tetragonal In2ZnGeN4 (I-42m) by r2SCAN+rVV10 -> volume per atom 13 A^3/atom
Cu2AlBS4 (I-4) by DFT (r2SCAN) -> theoretical direct gap Eg^dir 2.15 eV
cubic barium niobium oxide Ba3Nb4O12 (4 1 1) surface (Im-3m) by DFT (r2SCAN) -> surface energy γ 1.1 J m⁻²
orthorhombic ruthenium tantalum oxide RuTaO4 (Cmmm) by DFT (r2SCAN) -> ρ 8.47 g/cc, E_hull (compound itself excluded from the hull) 114 meV atom⁻¹, E_coh 6.41 eV per atom, DOS(EF) 0.09 per eV per atom
C49 HfGe2 by DFT (r2SCAN) -> modulus of rigidity (G) 75 GPa, Young's modulus E 187 GPa
hexagonal molybdenum nitride MoN2 (P-6m2), nitrogen vacancy defect (Vac_N) by the study of a defect (r2SCAN, against HSE06's band edges) -> defect formation energy at mid-gap under the most favorable growth conditions 2.50 eV
trigonal PdAs2O6 (P-31m) by DFT (r2SCAN) -> volume per atom 11 A^3/atom
chalcopyrite GaCuTe2, NM calculation by HSE06+D3 -> volume per atom 26 A^3/atom
sillenite-type Bi12GeO20, aluminum interstitial defect (Al_i) by r2SCAN, against HSE06's band edges -> ionisation energy of the defect's deepest level with respect to the closer band edge 0.82 eV
orthorhombic AgKCO3 (Ibca) by the study of doping limits (r2SCAN, against HSE06's band edges) -> n-type doping limit below the CBM 1.45 eV, p-type dopability limit above the valence band edge -0.31 eV
SrAs2S4 (P1) by DFT (r2SCAN) -> formation energy -0.8 eV per atom
UVC2 (Pnma), (103) surface by DFT (r2SCAN) -> surface energy γ 2.5 J m⁻²
sulvanite-type TaCu3S4 by hybrid DFT (HSE06) -> volume per atom 22 A^3/atom
rhombohedral CrBa16Ge16Si15 (R3) by DFT (r2SCAN) -> ρ 4.95 g/cc, E_hull (compound itself excluded from the hull) 70 meV atom⁻¹, E_coh 3.98 eV per atom, DOS(EF) 0.15 per eV per atom
hexagonal NaPO3NH3 (P63) by hybrid DFT (HSE06) -> theoretical band gap 7.1 eV
In8BiAs7 (F-43m) by r2SCAN+rVV10 (remark: metallic, and in good metals electrons carry most of the heat) -> mean sound velocity (Debye average) 2.33 km/s, maximum speed of sound in any direction 4.18 km/s, minimum acoustic velocity v_min over all propagation directions 1.69 km/s, acoustic impedance Z (polycrystal) 23.1 MRayl, κ_min (Cahill, 300 K) 0.46 W/m·K
tetragonal BeZnSi2N4 (I-4), start: r²SCAN by G0W0 from r2SCAN -> minimum direct G0W0 band gap (r2SCAN starting point) 5.66 eV, minimum direct gap minus fundamental gap from G0W0 on top of r2SCAN 0.19 eV
orthorhombic scandium aluminum telluride ScAlTe3 (Cmc21) by an optimally tuned hybrid with spin-orbit coupling -> theoretical band gap 1.4 eV
cubic magnesium mercury sulfide Mg3HgS4 (P-43m) by r2SCAN+rVV10 -> modulus of rigidity (G) 19 GPa, Young's modulus E 50 GPa
hexagonal titanium gallium silicide Ti6GaSi (0001) surface (P-6m2) by RPBE (remark: on the Ti3Si side of (0001), next to Si and Ti) -> dissociative chemisorption energy of N2 with fragments on neighbouring sites at the RPBE level -3.88 eV
orthorhombic tantalum nickel germanide TaNiGe (Pnma) by DFT (r2SCAN) -> spin polarization P of the electric current (P < 0 for minority spin) 0.00 %, smallest principal plasma frequency 2.60 eV, intraband plasma frequency maximised over crystal directions 3.38 eV, ρλ 19.6 10⁻¹⁶ Ω m², ρλ figure of merit along the optimum axis 14.3 10⁻¹⁶ Ω m², ρλ figure of merit along the least favorable axis 24.1 10⁻¹⁶ Ω m²
tetragonal ZnBeGe2As4 (I-42m), aluminum interstitial defect (Al_i) by the study of a defect (r2SCAN, against HSE06's band edges) -> defect formation energy at mid-gap under the most favorable growth conditions 3.17 eV, energy to form the interstitial from its elemental reservoir at a mid-gap Fermi level 2.33 eV
orthorhombic AgSbS (Pnma) by a fit to the RPA's screening (on r2SCAN's bands) -> range-separation parameter μ 1.18 Å⁻¹
W31Sn (Fm-3m), (331) surface by DFT (r2SCAN) -> surface energy γ 3.5 J m⁻²
cubic indium aluminum phosphide In3AlP4 (P-43m) by HSEsol -> theoretical direct gap Eg^dir 2.08 eV, theoretical band gap with SOC 2.04 eV, ρ 4.34 g/cc, E_hull (compound itself excluded from the hull) 9 meV atom⁻¹ [experiment: In3AlP4 (alloy, P63mc): band gap 2.05 eV (nanostructure, 300 K, cathodoluminescence)]
orthorhombic BiMg2O6As (Cmcm) by DD-r2SCANH with spin-orbit coupling -> bandgap difference (lowest direct − fundamental, DD-r2SCANH) 0.00 eV
tetragonal Zr4NiIr intermetallic (I422) by DFT (r2SCAN) -> B0 133 GPa
rhombohedral sodium yttrium oxide NaYO2 (10-14) surface (R-3m) by DFT (r2SCAN) -> surface energy γ 0.8 J m⁻²
tetragonal tantalum zinc boride Ta4ZnB (P4/mcc) by DFT (PBEsol) -> modulus of rigidity (G) 126 GPa, Young's modulus E 317 GPa
monoclinic MgMnTiP3O12 (Cc) by r2SCAN+U -> modulus of rigidity (G) 47 GPa, Young's modulus E 127 GPa
orthorhombic Sc6Rh2In intermetallic (Immm) by DFT (r2SCAN) -> magnetic moment 0.0 Bohr magnetons per atom
CaFe2O4-type Y2SrO4 by the study of doping limits (r2SCAN, against HSE06's band edges) -> p-type dopability limit above the valence band edge 0.78 eV, n-type doping limit below the CBM 0.34 eV